compound & space group & system & experiment & theory & lattice constant a [Å] & c [Å] & density [g/cc] & average nearest-neighbor distance [Å] & minimum distance from Ge to its nearest neighbors [Å] & maximum first-shell bond length around germanium [Å] \\
\hline
CaPd$_{2}$Ge$_{2}$ & I4/mmm, tetragonal & -1.5% (001) biaxial strain & unstrained CaPd2Ge2 (ThCr2Si2-type tetragonal, I4/mmm): a = 4.322, c = 9.967 Å (300 K, powder XRD) & r2SCAN & 4.225 & 10.37 & 7.147 & 2.648 & 2.500 & 2.509 \\